compound & symmetry & system & theory & remark & mean atomic volume [Å³ per atom] & experiment \\
\hline
Ba₂PtAgN & P4/mmm, tetragonal & - & optB88-vdW & - & 25.8 & - \\
fluorite-type NiSi₂ & - & (110) plane strained biaxially by +1.5% & HISS & - & 13.0 & unstrained NiSi2 (Fm-3m): volume = 13.17 Å³/atom (diffraction) \\
Ca₂NiPtIn₄ & Amm2, orthorhombic & - & HSE & - & 22.1 & - \\
Nb₂W & P3̄m1, trigonal & - & TM & - & 17.0 & - \\
PtMn & R3̄m, rhombohedral & - & PET-OMat-S (machine-learned potential) & not the ground state & 13.4 & PtMn (P4/mmm): volume = 13.79 Å³/atom (diffraction) \\
BaIrBr₆ & R3̄m, rhombohedral & - & SevenNet-0 (machine-learned potential) & doubtful: it relaxed to a cell whose proportions differ from the given one's by over 8% & 33.4 & - \\
Co6ZnGaSn4 & P6/mmm & - & GAM & doubtful & 17.0 & - \\
Ti₄ZnCoN₂ & Amm2, orthorhombic & (010) plane strained biaxially by -2.4% & HISS & - & 11.3 & - \\
LaSnC & P4/nmm, tetragonal & - & LDA & - & 22.5 & - \\
NbRu₂Al & Fm3̄m, cubic & - & r2SCAN+SOC & - & 14.6 & volume = 14.43 Å³/atom (diffraction) \\
Hf₂Ir & I4/mcm, tetragonal & - & r2SCAN+SOC & - & 19.8 & - \\
K₂H₂Se & C2/c, monoclinic & - & GGA-PBEsol & - & 21.8 & - \\
θ-MnN & I4/mmm & +1.6% biaxial strain in the (001) plane & MACE-MPA-0 (machine-learned potential) & - & 9.3 & - \\
Ti₃InSi₂ & P4/mmm, tetragonal & - & PET-OMAD-S (machine-learned potential) & - & 15.5 & - \\
Ga₂B₂N₃Sb & R3m, rhombohedral & - & HSEsol & - & 11.4 & - \\
Ga₂Al₃As₃Sb₂ & Imm2, orthorhombic & - & r2SCAN+D4 & - & 25.0 & - \\